In4Ga4P7As (Cm), Cd substituting for In (site 1 of 4), 1 in 12 by PBEsol → calculated largest energy gap near the Fermi level 0.514 eV, calculated HOMO-LUMO energy gap ΔE$_{HL}$ 0.000 eV
BaHfP2O8 (C2/m), Ge substituting for P, 1 in 6 by HSE06 → calculated largest energy gap near the Fermi level 4.332 eV, calculated HOMO-LUMO energy gap ΔE$_{HL}$ 2.439 eV, total magnetic moment per cell 1 μ_B, maximum local spin moment 0.803 μ_B
SrCaNI (P63mc), S substituting for I, 1 in 8 by r2SCANh → calculated largest energy gap near the Fermi level 2.691 eV, calculated HOMO-LUMO energy gap ΔE$_{HL}$ 0.000 eV, total magnetic moment per cell 1 μ_B, maximum local spin moment 0.317 μ_B
tetragonal silicon(IV) sulfide, Ga substitutional on Si (GaSi), 1 of 8 replaced by DD-r2SCANH → calculated largest energy gap near the Fermi level 4.204 eV, calculated HOMO-LUMO energy gap ΔE$_{HL}$ 0.427 eV, maximum local spin moment 0.106 μ_B
Si$_6$Ge$_5$Sn (Pm, #6), neutral Li interstitial (Li$_{\mathrm{i}}$), calculated in a cell of 24 atoms by PBEsol → calculated largest energy gap near the Fermi level 0.260 eV, calculated HOMO-LUMO energy gap ΔE$_{HL}$ 0.000 eV
Al2B5N7 (C2), Pb substituting for Al, 1 in 6 by DD-r2SCANH → calculated largest energy gap near the Fermi level 3.189 eV, calculated HOMO-LUMO energy gap ΔE$_{HL}$ 1.920 eV, total magnetic moment per cell 1 μ_B, maximum local spin moment 0.192 μ_B
Al$_2$GeSiO$_7$ (Cc, #9), neutral O vacancy defect (VO) (site 4 of 7), calculated in a cell of 44 atoms by HSE06 → calculated largest energy gap near the Fermi level 5.230 eV, calculated HOMO-LUMO energy gap ΔE$_{HL}$ 5.230 eV
beta-TeI (C2/m), neutral Te vacancy (5-fold site), 24-atom cell by r2SCAN+D4+SOC → calculated largest energy gap near the Fermi level 0.457 eV [observed: undoped TeI (β, C2/m): band gap = 0.78 eV (single crystal, thermal gap from conductivity, electrical conductivity vs temperature)]
VTaO$_4$ (vanadium tantalum oxide) (P2/c, #13), neutral vanadium vacancy defect (Va$_{\mathrm{V}}$), calculated in a cell of 24 atoms by HSE06 (remark: doubtful) → calculated largest energy gap near the Fermi level 2.182 eV
TiHf$_2$GeO$_8$ (P2/m, #10), neutral O vacancy defect (VO) (next to 1 Hf and 2 Ti), calculated in a cell of 24 atoms by HSE06 → calculated largest energy gap near the Fermi level 2.529 eV, calculated HOMO-LUMO energy gap ΔE$_{HL}$ 0.758 eV, total magnetic moment per cell 2 μ_B, maximum local spin moment 0.610 μ_B
lanthanum yttriate (LaYO$_3$) (P-6m2, #187), neutral antisite Y on the La sublattice (YLa), calculated in a cell of 45 atoms by OFR2 → calculated largest energy gap near the Fermi level 1.822 eV, calculated HOMO-LUMO energy gap ΔE$_{HL}$ 1.822 eV
BaH2O7Cl2 (C2/c), Te substituting for Cl, 1 in 4 by GW (G₀W₀@r2SCAN) → calculated largest energy gap near the Fermi level 4.509 eV, calculated HOMO-LUMO energy gap ΔE$_{HL}$ 2.806 eV
AgNa$_2$SbCl$_6$ (R3, #146) by DD-r2SCANH → calculated largest energy gap near the Fermi level 4.496 eV, calculated HOMO-LUMO energy gap ΔE$_{HL}$ 4.496 eV
CaMg$_2$MnSe$_4$ (calcium magnesium manganese selenide) (Fmmm, #69) by PBEsol → calculated largest energy gap near the Fermi level 0.876 eV, calculated HOMO-LUMO energy gap ΔE$_{HL}$ 0.876 eV
cuprous nitrate (CuNO$_3$) (R-3c, #167), Ag substitutional on Cu (AgCu), 1 of 8 replaced by LDA → calculated largest energy gap near the Fermi level 0.420 eV, calculated HOMO-LUMO energy gap ΔE$_{HL}$ 0.420 eV
Sr$_2$NbN$_3$ (strontium niobium nitride) (C2/c, #15), Hf substitutional on Nb (HfNb), 1 of 4 replaced by HSE06 → calculated largest energy gap near the Fermi level 2.093 eV, calculated HOMO-LUMO energy gap ΔE$_{HL}$ 1.113 eV, total magnetic moment per cell 1 μ_B, maximum local spin moment 0.624 μ_B
digallium tetraiodide (GaI$_2$) (C2/m, #12), neutral antisite Ga on the I sublattice (GaI) (2-fold site), calculated in a cell of 24 atoms by HISS → calculated largest energy gap near the Fermi level 1.339 eV, calculated HOMO-LUMO energy gap ΔE$_{HL}$ 1.339 eV
germanium(IV) selenide (GeSe$_2$) (I-42d, #122), In substitutional on Ge (InGe), 1 of 16 replaced by LDA → calculated largest energy gap near the Fermi level 1.548 eV, calculated HOMO-LUMO energy gap ΔE$_{HL}$ 0.000 eV [observed: undoped GeSe2 (amorphous): optical gap = 2.25 eV]
MoW$_2$S$_4$Se$_2$ (P-6m2, #187) by HSE06+D3(BJ) → calculated largest energy gap near the Fermi level 1.474 eV, calculated HOMO-LUMO energy gap ΔE$_{HL}$ 1.474 eV
Cs$_2$VF$_6$ (cesium vanadium fluoride) (Fm-3m, #225), Fe substitutional on vanadium (Fe$_{\mathrm{V}}$), 1 of 4 replaced by r2SCAN → calculated largest energy gap near the Fermi level 1.663 eV, calculated HOMO-LUMO energy gap ΔE$_{HL}$ 0.000 eV
GaAl3Sb4 (P3m1), Cd substituting for Ga, 1 in 4 by r2SCAN → calculated largest energy gap near the Fermi level 0.692 eV, calculated HOMO-LUMO energy gap ΔE$_{HL}$ 0.000 eV
AlGa$_4$P$_3$Sb$_2$ (Cm, #8) by PBEsol → calculated largest energy gap near the Fermi level 0.497 eV, calculated HOMO-LUMO energy gap ΔE$_{HL}$ 0.497 eV
NaNCO (R3m), P substituting for N, 1 in 8 by HSE03 → calculated largest energy gap near the Fermi level 4.177 eV, calculated HOMO-LUMO energy gap ΔE$_{HL}$ 4.177 eV
wolframite-type MgMoO4 (P2/c) by r2SCAN+rVV10 → calculated largest energy gap near the Fermi level 2.901 eV, calculated HOMO-LUMO energy gap ΔE$_{HL}$ 2.901 eV [observed: MgMoO4 (C2/m): band gap = 4.97 eV (single crystal, optical absorption edge)]